{"compound": "Ag2Br3", "space_group": "R-3c, #167", "method": "DFT (r2SCAN)", "density of states N(E) averaged over approximately E_F ± 0.2 eV [states/eV per atom]": 1.058}
{"compound": "LiAl3", "space_group": "P63/mmc, #194", "method": "DFT (r2SCAN)", "mean atomic volume [Å³/atom]": 16.0}
{"compound": "Al2NAs", "space_group": "Pmn21, #31", "method": "DFT (PBE)", "mean atomic volume [Å³/atom]": 15.7}
{"compound": "half-Heusler MgAgSb", "system": "(001) biaxial strain, ε_∥ = +2.4%, ε_⊥ = 0", "method": "DFT (PBEsol)", "remark": "without LO-TO splitting", "top zone-centre optical mode [cm^-1]": 167}
{"compound": "Cd5S2SeTe2", "space_group": "I-4m2, #119", "system": "uniaxial strain ε = +1.2% along [001]", "method": "Stillinger-Weber (force field)", "E_strain [meV atom⁻¹]": 0.733, "uniaxial stress (tension positive) [GPa]": 0.684}
{"compound": "Cu2In2S3Se", "space_group": "C2, #5", "method": "PET-OMAD-S+D3(BJ) (machine-learned potential)", "lowest zone-center optical phonon frequency (negative if imaginary) [cm^-1]": 57.55}
{"compound": "W3MoS4Se4", "space_group": "P-6m2, #187", "method": "DFT (PBEsol)", "theoretical smallest valence-to-conduction band gap at the same k-point [eV]": 0.688}
{"compound": "fluorite CdF2", "space_group": "Fm-3m", "system": "at 12 GPa", "method": "PBE+D3", "mean atomic volume [Å³/atom]": 12.4, "observed": "CdF2 (Fm-3m) at ambient pressure: volume = 13.03 Å³/atom (diffraction)"}
{"compound": "Mo3Ni2P", "space_group": "Fd-3m, #227", "method": "DFT (PBE)", "E_form [eV per atom]": -0.25}
{"compound": "TiWAl6", "space_group": "P4/mmm, #123", "system": "under biaxial strain of -2.4% in the (001) plane", "method": "EAM (force field)", "E_strain [meV atom⁻¹]": 6.004, "average of the two in-plane principal stresses (tension taken as positive) [GPa]": -2.442}
{"compound": "Lu6ZnPbC2", "space_group": "P4/mmm", "method": "WC", "remark": "doubtful: it includes the strain energy of another functional's geometry", "E_form [eV per atom]": -0.50}
{"compound": "SnSSe", "space_group": "P-3m1, #164", "method": "PBE+D3(BJ)", "mean atomic volume [Å³/atom]": 23.0}
{"compound": "CoNiBr4", "system": "sheet, +2.25% biaxial strain in its plane", "method": "LDA+U", "electron affinity χ [eV]": 5.05}
{"compound": "InAlO3", "space_group": "R3m, #160", "system": "under biaxial strain of -2% in the (11-20) plane", "method": "r2SCAN+rVV10", "electron effective mass m* [m₀]": 0.29}
{"compound": "YPt2Ga2", "space_group": "I4/mmm, #139", "method": "PET-OMat-S (machine-learned potential)", "bulk modulus K [GPa]": 116}
{"compound": "KIn2CSb", "space_group": "P4mm, #99", "method": "DFT (PBE)", "lowest zone-center optical phonon frequency (negative if imaginary) [cm^-1]": 52.70}
{"compound": "Mg6S2Se3Te", "space_group": "P3m1, #156", "method": "DFT (LDA)", "remark": "without LO-TO splitting", "top zone-centre optical mode [cm^-1]": 384}
{"compound": "Pt2CoNi", "space_group": "I-4m2", "method": "DFT (PBEsol)", "mean atomic volume [Å³/atom]": 12.9}
{"compound": "WMo3S8", "space_group": "Cm, #8", "system": "uniaxial strain ε = +1% along [010]", "method": "PET-OMAD-S+D3(BJ) (machine-learned potential)", "E_strain [meV atom⁻¹]": 1.105, "uniaxial stress (tension positive) [GPa]": 2.198}
{"compound": "cassiterite (SnO2)", "method": "mBJ", "electron effective mass m* [m₀]": 0.27, "observed": "electron mass = 0.3 m_e (density-of-states)"}
{"compound": "Sc2CO", "space_group": "P-6m2, #187", "method": "DFT (PBE)", "mean atomic volume [Å³/atom]": 14.1}
{"compound": "CaVCl5", "space_group": "C2/c, #15", "method": "DFT (PBEsol)", "largest single-site spin moment (m_max) [Bohr magnetons]": 1.649}
{"compound": "InBNSb", "space_group": "P3m1, #156", "method": "DFT (LDA)", "remark": "without LO-TO splitting", "top zone-centre optical mode [cm^-1]": 865}
{"compound": "NbVO4", "space_group": "Pmn21, #31", "system": "uniaxial strain ε = +2.25% along [010]", "method": "PBE+U", "density of states N(E) averaged over approximately E_F ± 0.4 eV [states/eV per atom]": 0.218, "spin polarization P close to the Fermi level [%]": 56.73, "largest single-site spin moment (m_max) [Bohr magnetons]": 1.806}